DFT results

| Crystal | Space group | Functional | Computed minimum vertical gap between the valence and conduction bands [eV] | Computed band-gap energy (incl. SOC) [eV] | measured |
|---|---|---|---|---|---|
| MoSe2 | P31m | HSE06 | 0.90 | 0.47 | MoSe2 (2H, P63/mmc): smallest direct gap 1.69 eV (single crystal, 77 K, A exciton series limit, E perpendicular to c, exciton absorption series); MoSe2 (P63/mmc): band gap 1.11 eV |